formula & space group & case & functional & remark & result & lab value \\
\hline
C5H4O3 & P21/c & external pressure of 2 GPa & r2SCAN+D3(BJ) & - & mean electron mass 2.48 m_e & - \\
Hf4BC3 & Pm-3m & - & PET-MAD-S 1.6 (machine-learned potential) & - & energy of formation -0.94 eV/atom & - \\
LiYbAg2Sb2 (lithium ytterbium silver antimonide) & P-3m1 & (0001) in-plane biaxial strain of -3% & PBEsol & - & energy relative to the unstrained cell 14.77 meV/atom; mean in-plane stress, positive in tension -3.761 GPa & - \\
VWMoSe6 (vanadium tungsten molybdenum selenide) & P3m1 & - & PBEsol & doubtful: it includes the strain energy of another functional's geometry & energy of formation -0.64 eV/atom & - \\
HgMgSeTe & Pmm2 & - & PBEsol & - & volume 30.6 Å³/atom & - \\
NaLaRuH6 (sodium lanthanum ruthenium hydride) & F-43m & - & PBEsol & - & volume 10.4 Å³/atom & - \\
Si7GeSn6 & Imm2 & external pressure of 4 GPa & r2SCAN & - & lattice constant a 4.105 Å; lattice constant b 4.132 Å; lattice constant c 40.97 Å; density 4.690 g/cm³; mean distance to the nearest neighbour 2.491 Å; shortest distance from Ge to its first shell of neighbours 2.570 Å & - \\
Co-Ni-Li compound CoNi12Li3 & P4/mmm & - & HSE06 & - & volume 10.9 Å³/atom & - \\
cubic NiSrO3 & - & - & HSE06 & doubtful & largest spin moment on one atom 1.034 μB & - \\
SrCaTi2O6 & P4/mmm & - & r2SCAN & - & density 4.520 g/cm³; mean distance to the nearest neighbour 2.096 Å; lattice constant a 3.886 Å; lattice constant c 7.769 Å; mean distance from the Ti site to its 6 nearest neighbours 1.943 Å & - \\
Cu8Ga & I4/mmm & - & r2SCAN+SOC & - & density of states within about 0.2 eV of the Fermi level 0.310 states/eV per atom & - \\
AgAl2Se4 & P-42m & - & PBEsol & - & density of states within about 0.2 eV of the Fermi level 0.483 states/eV per atom; shear modulus (Hill average) 13.64 GPa; Young's modulus (Hill average) 36.67 GPa; elastic constant C11 56.16 GPa; elastic constant C12 43.56 GPa; elastic constant C13 25.80 GPa & - \\
Ir-Rh-Ni compound Ir4Rh5Ni & P4/mmm & - & r2SCAN & - & lattice constant a 2.701 Å; lattice constant c 18.73 Å; density 16.30 g/cm³; mean distance to the nearest neighbour 2.658 Å; shortest distance from Ni to its first shell of neighbours 2.571 Å; longest distance from Ni to its first shell of neighbours 2.701 Å & - \\
87R-SiC & R3m & -1.2% biaxial strain in the (11-20) plane & HSE06 & - & volume 10.1 Å³/atom & unstrained SiC (R3m): volume = 10.36 Å³/atom (diffraction) \\
BaCu2Si (barium copper silicide) & Pmmn & - & TM & - & density of states within about 0.2 eV of the Fermi level 0.376 states/eV per atom & - \\
Au-Cu-In compound Au2CuIn & I-4m2 & - & r2SCAN & - & energy of formation -0.11 eV/atom & - \\
Hf-Ni-Zn compound Hf4Ni3Zn & P4/mmm & - & HSE06 & - & volume 16.5 Å³/atom & - \\
CsKGe2H6 & Pm & on the lattice of RbKGe2H6 & PET-OMat-S (machine-learned potential) & - & bulk modulus 14 GPa & - \\
BiCrCl6 (bismuth chromium chloride) & C2 & lattice parameters set to BiCrBr6 values & LAK & - & mean electron mass 2.70 m_e & - \\
OsSbP & Pmn21 & - & PBEsol0 & - & calculated smallest direct gap 2.381 eV & - \\
Al4B3Sb7 & Imm2 & - & PBEsol & without LO-TO splitting & top optical phonon 541 cm-1 & - \\
HgAg2SiS3Te & Cm & (010) in-plane biaxial strain of +1% & PBEsol & - & energy relative to the unstrained cell 1.290 meV/atom; mean in-plane stress, positive in tension 0.896 GPa & - \\
Rh-In-Sn compound Rh2In2Sn & P-3m1 & - & vdW-DF3-opt1 & - & energy of formation -0.40 eV/atom & - \\
portlandite CaH2O2 & - & - & HISS & - & calculated band gap 7.12 eV & - \\